Computed values

We ran GW (G0W0 from PBEsol) on GeSi3 (space group P-4m2) (+3% biaxial strain in the (100) plane) and found that its calculated minimum direct band gap is 0.816 eV.
When a sheet of SnO (tin(II) oxide) (uniaxial Δa/a0 = +4.8%, with a the shortest lattice vector) is calculated with PBE (remark: doubtful), the conduction-band effective mass is 1.02 m_e.
We ran r2SCAN on ordered TaAs0.5P0.5 (space group P-6m2) and found that its formation energy from the elements is -0.82 eV/atom.
We ran PBE on PtNi3Si4 (space group R3) (-3% biaxial strain in the (0001) plane) and found that its D(E) averaged from about 0.2 eV below to about 0.2 eV above EF is 0.414 states/eV per atom, its total energy per atom referenced to zero strain is 14.13 meV per atom and its ⟨σ∥⟩ (tension positive) is -6.208 GPa.
We ran RPBE on LiBaAs (space group P-6m2) (+2.4% (0001) biaxial strain) and found that its total energy per atom referenced to zero strain is 9.065 meV per atom and its ⟨σ∥⟩ (tension positive) is 1.911 GPa.
When TiNb2TaC4 (space group P2/m) is calculated with PBE, the minimum first-shell distance around Ti is 2.203 Å and the longest Ti–neighbour distance in the first coordination sphere is 2.206 Å.
We ran PBE on FeTaO4 (iron orthotantalate) (space group P2_1/c) (+2.4% strain along [100], no Poisson relaxation) and found that its average distance from each atom to its closest neighbor is 2.002 Å, its minimum first-shell distance around Fe is 2.030 Å and its longest Fe–neighbour distance in the first coordination sphere is 2.100 Å.
When PtPd2Ni3Si3 (space group Pm) (-2% (001) biaxial strain) is calculated with r²SCAN+rVV10, the calculated Eg is 0.00 eV.
We ran PBEsol on ordered Ga0.5In0.5CuO2 (space group C2/m) and found that its ρ_calc is 6.335 g cm⁻³, its average distance from each atom to its closest neighbor is 1.894 Å, its a-axis lattice constant is 11.61 Å, its b lattice parameter is 3.131 Å, its unit-cell edge length c is 5.476 Å and its angle between the a and c axes of the conventional cell is 98.56 °.
We ran PET-OMat-S (machine-learned potential) on NbTi3Si4 (space group Pmmm) (+1% (001) biaxial strain) and found that its average volume per atom is 15.2 Å3/atom.
We ran PET-OMat-S (machine-learned potential) on Ni2ZnPb (space group Fm-3m) and found that its minimum optical phonon frequency ω_min at the Γ point (imaginary modes negative) is 106.7 cm^-1.
When β-MgPd3 (space group Pm-3m) is calculated with TPSS, the D(E) averaged from about 0.2 eV below to about 0.2 eV above EF is 0.978 states/eV per atom and the mean Fermi velocity ⟨vF⟩ is 3.607 10⁵ m/s.
When α-titanium is calculated with LDA, the average volume per atom is 16.1 Å3/atom. In the lab, it shows a volume of 17.66 Å³/atom (diffraction).
When CrNbS4 (space group Cmmm) is calculated with PBE (remark: doubtful: it includes the strain energy of another functional's geometry), the formation energy from the elements is -0.70 eV/atom.
When CuMnS2 (space group R-3m) (fixed CuMnSe2 cell) is calculated with PBEsol, the net magnetization is 1.00 Bohr magnetons per atom.
We ran r²SCAN+D3(BJ) on BiBr3 (space group P6322) (-4.5% biaxial strain in the (0001) plane, other dimensions held) and found that its calculated Eg is 2.30 eV.
When La5Pb3 (space group P63/mcm) (+1.2% biaxial strain in the (0001) plane) is calculated with r2SCAN, the average volume per atom is 36.0 Å3/atom.
We ran PBE on zinc-blende InP (space group F-43m) (-0.5% uniaxial strain along [110]) and found that its minimum optical phonon frequency ω_min at the Γ point (imaginary modes negative) is 290.5 cm^-1.
We ran PBEsol on YScN2 (space group C2/m) (under uniaxial strain of +1.6% in the [100] direction) (remark: without LO-TO splitting) and found that its top zone-centre optical mode is 605 cm^-1.
When GeSi3O8 (space group C2) (+2% biaxial strain in the (100) plane) is calculated with r2SCAN, the calculated Eg is 5.67 eV.
We ran PBE on SmY2O4Cl (space group P4/mmm) (external pressure of 3 GPa) and found that its net magnetization is 0.62 Bohr magnetons per atom.
When Al (aluminium) (space group Fm-3m) is calculated with EAM (force field), the bulk modulus B0 is 81 GPa. As measured, it has a bulk modulus of 76 GPa (fcc, 298 K, from elastic constants).
We ran EAM (force field) on FeCoPtNi (space group Pmm2) (under uniaxial strain of +1.6% in the [010] direction) and found that its average volume per atom is 11.7 Å3/atom.
When In4O4SeS (space group P-6m2) (+0.5% (0001) biaxial strain) is calculated with r2SCAN, the total energy per atom referenced to zero strain is 0.536 meV per atom and the ⟨σ∥⟩ (tension positive) is 1.066 GPa.
When SnZn3O4 (space group C2/m) is calculated with LDA, the ρ_calc is 6.914 g cm⁻³, the average distance from each atom to its closest neighbor is 2.085 Å, the a-axis lattice constant is 10.13 Å, the b lattice parameter is 3.018 Å, the unit-cell edge length c is 6.014 Å and the angle between the a and c axes of the conventional cell is 98.35 °.
We ran GW (G0W0 from PBE) on ordered AlP0.5As0.5 (space group Pmn2_1) and found that its calculated Eg is 2.03 eV.
We ran PBEsol on hexagonal InGaO3 (space group P63/mmc) (+1% uniaxial strain along [0001]) and found that its average volume per atom is 11.6 Å3/atom. Experimentally, unstrained InGaO3 (P63/mmc) has a volume of 11.42 Å³/atom (diffraction).
We ran SevenNet-0 (machine-learned potential) on NiCuIn (space group P3m1) (at 15 GPa) and found that its average volume per atom is 13.2 Å3/atom.
We ran PBE+D3 on Rb2LuAgI6 (space group Fm-3m) and found that its hole eff. mass (directional harmonic avg.) is 0.476 m_e.
We ran HSE06 on YOCl (yttrium oxide chloride) (space group P4/nmm) (fixed CeOCl cell) and found that its calculated Eg is 6.24 eV.
We ran EAM (force field) on Co3Pt3Cu2 (space group R3m) and found that its bulk modulus B0 is 183 GPa.
When ScGaS3 (space group P3m1) (external pressure of 1.5 GPa) is calculated with PBE+D3(BJ), the average volume per atom is 20.3 Å3/atom.